Q: What does MACE-MPA-0 (machine-learned potential) give for Cu₃Zn₅O₈ (No. 38)?
A: The polycrystalline shear modulus in the Voigt-Reuss-Hill approximation is 25.82 GPa, the polycrystalline Young's modulus (Hill) is 72.38 GPa, the Poisson's ratio ν_H in the Hill approximation is 0.402, the longitudinal wave speed c_L in a polycrystal is 5.348 km/s, the S-wave velocity of the polycrystalline material is 2.169 km/s and the Debye temperature from elastic constants is 317.6 K.

Q: What does PET-OMat-S (machine-learned potential) give for PdRuSi2 (P21/m)?
A: The polycrystalline shear modulus in the Voigt-Reuss-Hill approximation is 81.93 GPa and the polycrystalline Young's modulus (Hill) is 211.6 GPa.

Q: What does PET-OMAD-S+D3(BJ) (machine-learned potential) give for InGaAl₄N₆ (No. 8)?
A: The polycrystalline shear modulus in the Voigt-Reuss-Hill approximation is 94.15 GPa, the polycrystalline Young's modulus (Hill) is 242.1 GPa, the Poisson's ratio ν_H in the Hill approximation is 0.286, the H_V (empirical estimate) is 14.22 GPa, the longitudinal wave speed c_L in a polycrystal is 8.204 km/s and the S-wave velocity of the polycrystalline material is 4.494 km/s.

Q: What does r2SCAN give for zinc-blende SiGe (F-43m)?
A: The polycrystalline shear modulus in the Voigt-Reuss-Hill approximation is 63.85 GPa, the polycrystalline Young's modulus (Hill) is 152.9 GPa, the elastic stiffness c11 is 148.8 GPa, the elastic stiffness c12 is 52.02 GPa and the elastic stiffness c44 is 76.89 GPa.

Task: estimate the MACE-MPA-0 (machine-learned potential) result for B2PN (P-4m2) (remark: doubtful: it relaxed to a cell whose proportions differ from the given one's by over 8%).
Answer: polycrystalline shear modulus in the Voigt-Reuss-Hill approximation 89.49 GPa, polycrystalline Young's modulus (Hill) 227.7 GPa, elastic stiffness c11 242.0 GPa, elastic stiffness c12 58.39 GPa, elastic stiffness c13 177.4 GPa and elastic stiffness c33 376.5 GPa

Q: What does PET-OMAD-S (machine-learned potential) give for Nb₅C₂N₃ (No. 166)?
A: The polycrystalline shear modulus in the Voigt-Reuss-Hill approximation is 129.1 GPa, the polycrystalline Young's modulus (Hill) is 336.1 GPa, the elastic stiffness c11 is 454.1 GPa, the elastic stiffness c12 is 176.7 GPa, the elastic stiffness c13 is 219.8 GPa and the elastic stiffness c33 is 405.2 GPa.

Task: estimate the PET-OMat-S (machine-learned potential) result for SnPb₂CGe₂ (No. 119).
Answer: polycrystalline shear modulus in the Voigt-Reuss-Hill approximation 23.44 GPa, polycrystalline Young's modulus (Hill) 60.73 GPa, elastic stiffness c11 80.67 GPa, elastic stiffness c12 30.16 GPa, elastic stiffness c13 39.17 GPa and elastic stiffness c33 66.78 GPa

Task: estimate the GFN1-xTB (tight binding) result for GaAlP₂ (No. 160).
Answer: polycrystalline shear modulus in the Voigt-Reuss-Hill approximation 38.17 GPa, polycrystalline Young's modulus (Hill) 96.65 GPa, elastic stiffness c11 127.4 GPa, elastic stiffness c12 44.36 GPa, elastic stiffness c13 35.64 GPa and elastic stiffness c33 133.8 GPa

Q: What does PET-OMat-S (machine-learned potential) give for W₂ReS₆O₃ (No. 65)?
A: The polycrystalline shear modulus in the Voigt-Reuss-Hill approximation is 57.94 GPa, the polycrystalline Young's modulus (Hill) is 143.7 GPa, the Poisson's ratio ν_H in the Hill approximation is 0.240, the longitudinal wave speed c_L in a polycrystal is 5.930 km/s, the S-wave velocity of the polycrystalline material is 3.469 km/s and the Debye temperature from elastic constants is 403.7 K.

Task: estimate the LDA result for Sr₄ICl₇ (No. 6).
Answer: polycrystalline shear modulus in the Voigt-Reuss-Hill approximation 16.81 GPa, polycrystalline Young's modulus (Hill) 44.93 GPa, Poisson's ratio ν_H in the Hill approximation 0.336, longitudinal wave speed c_L in a polycrystal 4.102 km/s and S-wave velocity of the polycrystalline material 2.038 km/s

Q: What does LDA give for rutile HfO₂?
A: The polycrystalline shear modulus in the Voigt-Reuss-Hill approximation is 109.1 GPa, the polycrystalline Young's modulus (Hill) is 284.7 GPa, the elastic stiffness c11 is 298.1 GPa, the elastic stiffness c12 is 217.7 GPa and the elastic stiffness c13 is 168.9 GPa.
Experiment gives HfO2 (P21/c) a shear modulus of 109.2 GPa (powder, sonic resonance at room temperature). Experiment gives HfO2 (phase not stated) a Young's modulus of 220 GPa.

Q: What does SevenNet-0 (machine-learned potential) give for Ni₄GeSi₃ (No. 6)?
A: The polycrystalline shear modulus in the Voigt-Reuss-Hill approximation is 35.51 GPa and the polycrystalline Young's modulus (Hill) is 99.05 GPa.